Task: estimate the r2SCAN result for Li2NiF4 (space group P2, no. 3).
Answer: calculated electronic band gap 3.37 eV

Q: What does HSE06 give for NiCrO4 (space group Cmcm, no. 63)?
A: The calculated electronic band gap is 3.42 eV.

Q: What does r2SCANh give for Lu3CuSiS7 (space group P63, no. 173)?
A: The calculated electronic band gap is 3.08 eV.

Task: estimate the HSE06 result for NaTl2LuF6 (space group I4/m, no. 87).
Answer: calculated electronic band gap 5.65 eV

Task: estimate the HSE06 result for Tl6MgI10 (space group P-31c).
Answer: calculated electronic band gap 1.73 eV

Task: estimate the vdW-DF-cx result for MgAl2H8 (space group P2).
Answer: calculated electronic band gap 2.46 eV

Task: estimate the HSE06 result for CsLaF4 (space group P4/mmm, no. 123).
Answer: calculated electronic band gap 8.15 eV

Q: What does HSEsol give for ordered Y2GeBr0.5Cl1.5 (space group P3m1, no. 156)?
A: The calculated electronic band gap is 0.39 eV.

Q: What does HSE06 give for AlNbCl8 (space group Cmcm, no. 63)?
A: The calculated electronic band gap is 3.25 eV.

Q: What does HSE06 give for RbCaAlF6 (space group F-43m)?
A: The calculated electronic band gap is 9.52 eV.

Q: What does HSE06 give for LiMgAs (space group P4/nmm, no. 129)?
A: The calculated electronic band gap is 2.01 eV.

Task: estimate the HSE06 result for Rb2K2PdH4 (space group I4/mmm, no. 139).
Answer: calculated electronic band gap 1.54 eV

Q: What does r2SCAN give for Fe7Zn (space group Im-3m, no. 229)?
A: The calculated electronic band gap is 0.00 eV.

Q: What does an optimally tuned hybrid with spin-orbit coupling give for TlHg2GaSe4 (space group I222)?
A: The calculated electronic band gap is 2.08 eV.

Q: What does HSE06 give for InSn2I5 (space group I4/mcm, no. 140)?
A: The calculated electronic band gap is 1.83 eV.

Measurements on PbF2 (Fm-3m) find a band gap of 5.0 eV (cubic).
Q: What does HSE06 give for cubic PbF2?
A: The calculated electronic band gap is 5.72 eV.

Q: What does HSE06 give for LiVI3 (space group R3c, no. 161)?
A: The calculated electronic band gap is 3.17 eV.

Q: What does DD-r2SCANH with spin-orbit coupling give for Cs2PbBr4 (space group I4/mmm)?
A: The calculated electronic band gap is 2.87 eV.

In experiments on Cu3PSeS3 (Pmn21), the band gap is 2.06 eV (photoelectrochemical analysis).
Task: estimate the DD-r2SCANH with spin-orbit coupling result for Cu3PSeS3 (space group Pmn21).
Answer: calculated electronic band gap 2.06 eV

Q: What does r2SCAN give for Cd3AsI3 (space group Amm2, no. 38)?
A: The calculated electronic band gap is 1.26 eV.

Task: estimate the r2SCAN0 result for tetragonal LaOF (space group P4/nmm).
Answer: calculated electronic band gap 7.37 eV

Task: estimate the G0W0 with spin-orbit coupling result for spinel Li2MoO4.
Answer: calculated electronic band gap 6.63 eV

Q: What does HSE06 give for ordered NbBr0.5Cl0.5 (space group P-6, no. 174)?
A: The calculated electronic band gap is 0.00 eV.

Q: What does HSE06 give for HfW2O8 (space group P-3m1, no. 164)?
A: The calculated electronic band gap is 5.31 eV.

Task: estimate the PBE result for TlAlI4 (space group P21).
Answer: calculated electronic band gap 3.54 eV

Q: What does HSE06 give for Cs2AgSbCl6 (space group P4mm, no. 99)?
A: The calculated electronic band gap is 1.24 eV.

Task: estimate the HSE06 result for NaUN2 (space group R-3m, no. 166).
Answer: calculated electronic band gap 2.58 eV

Q: What does r2SCAN give for Ta3Ni20B6 (space group Fm-3m, no. 225)?
A: The calculated electronic band gap is 0.00 eV.

Task: estimate the HSE06 result for KBe2H5 (space group C2, no. 5).
Answer: calculated electronic band gap 5.81 eV

Q: What does PBE give for Sr2ScTaO6 (space group I4/m, no. 87)?
A: The calculated electronic band gap is 3.46 eV.

Q: What does r2SCAN+rVV10 give for WSe3 (space group Ama2)?
A: The calculated electronic band gap is 0.60 eV.

Task: estimate the r2SCANh result for LuCd2NbO6 (space group R3).
Answer: calculated electronic band gap 4.35 eV